Simulation summary

Crystal; Symmetry; Theory; Volume [Å³ per atom]; measured
HgAl2Se4; C2; PW91; 26.9; HgAl2Se4 (I-4): volume 24.99 Å³/atom (diffraction)
D022 TiAl3; I4/mmm; MACE-MPA-0 (machine-learned potential); 15.6; -
Ge2BiSbTe5; Cm; LDA; 30.5; -
ordered Ba0.25Sr0.75O; Pm-3m; rigid-ion Morse (force field); 18.0; -
Cs2Pb2I5Br; I4/mmm; PBE; 50.8; -
perovskite BaZrS3; -; r²SCAN; 25.1; -
Li2TaNbO6; R3; PBE; 10.9; -
tetragonal AgInSe2; -; r²SCAN; 28.1; volume 27.27 Å³/atom (diffraction)